DFT results

FeNi3 (P4/mmm), biaxially strained by +2.4% in the (001) plane / GGA-PBEsol / lattice constant a 3.570 Å / lattice constant c 3.392 Å
Si4Ge3C (P-43m), substitutional Al impurity at the Si site (Al_Si), 6.25% Al doping / GGA-PBEsol / lattice constant a 5.241 Å / mean distance from the doped site to its nearest neighbour 2.061 Å / change in volume per atom 0.490 %
Si3C (Imm2), substitutional B impurity at the Si site (B_Si) (site 3 of 3), on 1 of 24 sublattice sites / GGA-PBEsol / lattice constant a 3.288 Å / lattice constant b 11.48 Å / lattice constant c 6.066 Å / mean distance from the doped site to its 2 nearest neighbours 1.779 Å / change in volume per atom -2.756 %
W4Ta2CN5 (Cm), substitutional O impurity at the N site (O_N) (site 2 of 5), 10% O doping / r2SCAN meta-GGA / lattice constant a 5.838 Å / lattice constant b 5.774 Å / lattice constant c 7.658 Å / mean distance from the doped site to its 6 nearest neighbours 2.289 Å / change in volume per atom 0.818 %
SnSiS2TeSe, sheet / GGA-PBE / lattice constant a 3.481 Å / lattice constant b 6.639 Å / mean distance to the nearest neighbour 2.483 Å / height between the outermost atoms 3.333 Å / mean distance from Se to its 3 nearest neighbours 2.566 Å / mean distance from Te to its 3 nearest neighbours 2.916 Å
tetragonal TlInSe2 (I4/mcm) / GGA-PBEsol / lattice constant a 7.988 Å / lattice constant c 6.814 Å; vs experimental value: a = 8.075, c = 6.847 Å (diffraction)
TaAlBa2O6 (P4/mmm), substitutional Si impurity at the Al site (Si_Al), on 1 of 4 sublattice sites / GGA-PBE / lattice constant a 4.063 Å / lattice constant c 7.928 Å / mean distance from the doped site to its 6 nearest neighbours 1.878 Å / change in volume per atom -0.512 %
InAgAu (F-43m), substitutional Sn impurity at the In site (Sn_In), on 1 of 8 sublattice sites / GGA-PBEsol / lattice constant a 6.369 Å / mean distance from the doped site to its 4 nearest neighbours 2.741 Å / change in volume per atom 0.004 %
ZrTiSrBaO6 (F-43m), substitutional Bi impurity at the Ti site (Bi_Ti), on 1 of 4 sublattice sites / GGA-PBEsol / lattice constant a 8.180 Å / mean distance from the doped site to its 6 nearest neighbours 2.171 Å / change in volume per atom 3.080 %
B2 IrY / r2SCAN meta-GGA / lattice constant a 3.417 Å / density 11.70 g/cm³ / mean distance to the nearest neighbour 2.960 Å / shortest distance between two atoms 2.960 Å; vs experimental value: a = 3.4 Å (diffraction)
RuTiO4 (Cmmm) / GGA-PBEsol / lattice constant a 6.442 Å / lattice constant b 6.467 Å / lattice constant c 3.007 Å / density 5.646 g/cm³ / mean distance to the nearest neighbour 1.953 Å / shortest distance between two atoms 1.952 Å
Nb2CP MAX phase, substitutional N impurity at the C site (N_C), on 1 of 8 sublattice sites / r2SCAN meta-GGA / lattice constant a 3.303 Å / lattice constant c 11.53 Å / mean distance from the doped site to its 6 nearest neighbours 2.226 Å / change in volume per atom -0.199 %
NiLiO2 (I41/amd), substitutional Ge impurity at the Ni site (Ge_Ni), 12.5% Ge doping / GGA-PBE / lattice constant a 4.022 Å / lattice constant c 8.410 Å / mean distance from the doped site to its 6 nearest neighbours 1.933 Å / change in volume per atom 1.602 %
Al2Cs2As2O7 (C2), substitutional N impurity at the O site (N_O) (site 2 of 3), on 1 of 14 sublattice sites / r2SCAN meta-GGA / lattice constant a 11.51 Å / lattice constant b 8.961 Å / lattice constant c 5.492 Å / mean distance from the doped site to its 2 nearest neighbours 1.834 Å / change in volume per atom 1.354 %
MnSbS2Br (C2/m) / GGA-PBEsol / lattice constant a 12.40 Å / lattice constant b 3.811 Å / lattice constant c 9.295 Å / density 4.851 g/cm³ / mean distance to the nearest neighbour 2.522 Å / β of the conventional cell 91.56 °; vs experimental value: a = 12.669, b = 3.851, c = 9.585 Å (diffraction, on the paper's own axes)
Al3ScO6 (P-3m1) / GGA-PBEsol / lattice constant a 3.116 Å / lattice constant c 11.58 Å